First-principles data

## rutile GeO2 (space group P42/mnm)
PBEsol results
theoretical band gap: 1.44 eV
experiment: band gap = 4.68 eV (rutile, 10 K, optical absorption)

## Fe-Ni compound Fe5Ni (space group Cmmm, orthorhombic)
PBE results
lattice parameter a: 4.043 angstrom
lattice parameter b: 8.646 angstrom
c lattice constant: 4.047 angstrom
crystal density: 7.934 g/cm3
nearest-neighbor distance averaged over all atoms: 2.480 angstrom
shortest Ni nearest-neighbour distance: 2.483 angstrom

## WMoS2Se2 (space group Cm, monoclinic), uniaxially strained by +1.6% along [010], zero transverse strain
PBE+D3(BJ) results
remark: without LO-TO splitting
highest phonon wavenumber at q = 0 (without LO–TO splitting): 402 cm^-1

## Y-Sc-Co-Ga compound YScCo2Ga10 (space group Pmmm, orthorhombic)
LDA results
crystal density: 7.235 g/cm3
nearest-neighbor distance averaged over all atoms: 2.513 angstrom
lattice parameter a: 4.069 angstrom
lattice parameter b: 6.573 angstrom
c lattice constant: 8.143 angstrom
mean Co-site bond distance (CN = 8): 2.399 angstrom

## Sn3SiGe4 (space group P3m1), -3.6% biaxial strain in the (11-20) plane
PBEsol results
energy relative to the unstrained structure: 25.78 meV atom⁻¹
average in-plane stress (tensile positive): -3.978 GPa

## Ru-Al compound RuAl2 (space group I4/mmm, tetragonal)
MACE-MPA-0 (machine-learned potential) results
bulk elastic modulus: 175 GPa

## scandium aluminum nitride Sc5AlN6 (space group R3, rhombohedral), in the Ga5AlN6 lattice
LDA results
CBM effective mass: 1.66 m_e

## HfTiS2Se2, 2D slab, ε = +1.5% along the shortest lattice translation, zero transverse strain
PBE results
remark: doubtful
VBM depth below vacuum: 5.72 eV

## Nb-Mo compound Nb2Mo5 (space group Fmmm, orthorhombic)
CHGNet 0.3.0 (machine-learned potential) results
volume per atom: 16.5 A^3/atom

## ReBC (space group P63mc)
LAK results
mean density of states in a window of roughly ±0.2 eV centred on E_F: 0.229 states/eV per atom

## titanium oxide TiO2 (space group Fd-3m, cubic), -1.6% strain applied along the [001] axis
HSE06 results
theoretical band gap: 4.74 eV
experiment: unstrained TiO2 (anatase, I41/amd): band gap = 3.2 eV (bulk value)

## niobium molybdenum oxide NbMoO5 (space group Amm2, orthorhombic)
PBEsol results
mean density of states in a window of roughly ±0.2 eV centred on E_F: 0.289 states/eV per atom
largest on-site spin moment: 0.458 Bohr magnetons